Computed values

In4AlAs4Sb in I-4m2, neutral In-on-As antisite (next to 4 In), 30-atom cell, from the pure elements; PBEsol; defect formation energy: 2.01 eV
Mg₃S₂Se(100) slab in Immm, film thickness 5.6 Å; HSE12s; calculated energy band gap: 1.40 eV
Mn2Co4SiGe in P4/mmm; WC (remark: doubtful: it includes the strain energy of another functional's geometry); ΔE_mix vs. Fm3̄m MnCo₂Si and Fm3̄m MnCo₂Ge: 1.053 meV atom⁻¹
Zr₄C₂O in P1̄; HSE06; electronic density of states near the Fermi level (within about 0.4 eV): 0.255 states/eV per atom
MnAl12 in Im-3, Nb substituting for Mn, 1 in 4; SevenNet-l3i5 (machine-learned potential); ΔE_sub: -0.28 eV
AgIn5, (110) film, about 9 Å thick, with Cd for the outermost In; HSE06; work function Φ: 4.00 eV
In₂BaS₂Se₂ in Cccm, neutral Se vacancy defect (Vac_Se), 28-site supercell, all Δμ = 0 relative to the elemental phases; optB88-vdW (remark: doubtful: it includes the strain energy of another functional's geometry); defect formation energy: 2.38 eV
Fe₂P₂O₇ in C2/m, Sb dopant on a P site (Sb_P), 1 out of 6; optB86b-vdW; total spin magnetic moment of the cell: 24 μB; maximum local spin moment: 3.599 μB
Sr₂Ba₂N₂FBr in P2/m; HSE06; ΔH_f: -1.58 eV/atom
RuCaB(101) slab in P4/nmm, film thickness 10.6 Å; mBEEF; work function Φ: 3.95 eV
Ce₂N₂Se(112̄0) slab in P3̄m1, film thickness 3.9 Å; HSE06; E_vac − E_CBM: 2.54 eV
Co2V2O7 in C2/m; r²SCAN+rVV10; average volume per atom: 11.6 A^3/atom; vs measured: Co2V2O7 (P21/c): volume 11.71 Å³/atom (diffraction)
MoWTa₁₄ in P4/mmm, neutral Ta vacancy defect (Vac_Ta) (site 4 of 5), 32-site supercell, all Δμ = 0 relative to the elemental phases; PET-OMAD-S (machine-learned potential); defect formation energy: 3.17 eV
MgCN₂, slab model of the (112̄0) surface, thickness of about 8 Å, with substitution of the outermost Mg by Ba; PBEsol; E_vac − E_CBM: 0.77 eV
Sc6In2N in Fm-3m, neutral In vacancy, 36-atom cell; BEEF-vdW; electronic density of states near the Fermi level (within about 0.4 eV): 0.986 states/eV per atom
MgCdTe2 in Pmc21, Se substituting for Te (site 1 of 2), 3.12% Se; HSE06; calculated largest spacing between adjacent energy levels near the Fermi level: 2.322 eV; calculated energy gap between occupied and unoccupied states: 2.322 eV
alpha-As₂Te₃ in C2/m, Cd dopant on an As site (Cd_As) (6-fold site), 1 out of 12; rVV10 (remark: doubtful: it relaxed to a cell whose proportions differ from the given one's by over 8%); ΔE_sub: -0.13 eV
LiTl2SbCl6 in C2/m, neutral Tl vacancy, 30-atom cell, from the pure elements; HSE06; defect formation energy: 2.27 eV
Al₂La₆O in Fm3̄m, neutral Al vacancy defect (Vac_Al), 36 atoms per supercell; r²SCAN; electronic density of states near the Fermi level (within about 0.4 eV): 1.066 states/eV per atom
TaNaN₂ in I4̄2d; PBEsol; isotropic shear modulus μ (Hill approximation): 35.64 GPa; polycrystalline Young's modulus (Hill): 91.14 GPa; C11: 119.3 GPa; C12: 33.29 GPa; C13: 54.90 GPa
NiRu₄Y₅ in P4/mmm; optB86b-vdW; electronic density of states near the Fermi level (within about 0.2 eV): 0.583 states/eV per atom
SnMn₃Ge₂ in P6/mmm; AM05; electronic density of states near the Fermi level (within about 0.4 eV): 0.610 states/eV per atom; spin polarization around the Fermi energy: -13.39 %; maximum local spin moment: 2.099 μB
AuLaS₂ in Pmma; PET-MAD-S 1.6 (machine-learned potential); K_0: 52 GPa
Ga₄Ag₂La₃(010) slab in C2/m, film thickness 9.2 Å; r²SCAN; work function Φ: 3.43 eV